How well do first-principles methods describe lukkulaisvaaraite (Ag2Pd14Te9)?

Volume. Calculations give 18.8 Å³/atom with GGA-PBEsol and 19.53 Å³/atom with r²SCAN. Experiment gives 18.98 Å³/atom (diffraction).

Density. Calculations give 9.71 g/cm³ with r²SCAN and 10.08 g/cm³ with GGA-PBEsol. Experiment gives 9.9 g/cm³ (lukkulaisvaaraite, measured on synthetic sample) and 9.993 g/cm³ (lukkulaisvaaraite, calculated from X-ray cell).